TiZrBa$_2$O$_6$ (No. 123) (-0.8% axial strain in the [110] direction) was studied in GGA-PBEsol, where its energy relative to the unstrained cell equals 0.779 meV/atom and its uniaxial stress, positive in tension equals -2.083 GPa.
Within GW (G₀W₀@PBE), KMgHBr2 (Pmmm) (on the lattice of RbMgHBr2) is found to have a calculated smallest direct gap of 6.513 eV.
BaB$_2$S$_4$ (No. 9) was studied in MACE-MPA-0 (machine-learned potential), where its volume equals 22 Å³ per atom. When it is measured, the volume is 20.99 Å³/atom (diffraction).
Within GGA-PBEsol, GeBiSbSe$_4$ (No. 119) is found to have a lattice constant a of 5.710 Å, a lattice constant c of 11.29 Å, a density of 6.490 g/cm³ and a mean distance to the nearest neighbour of 2.800 Å.